rock-salt GaTe ((001) in-plane biaxial strain of +2.25%) was studied in optB88-vdW (remark: without LO-TO splitting), where its top zone-centre optical mode equals 103 cm⁻¹. Measurements on unstrained GaTe (C2/m) find a highest zone-centre phonon of 284 cm⁻¹ (Raman scattering).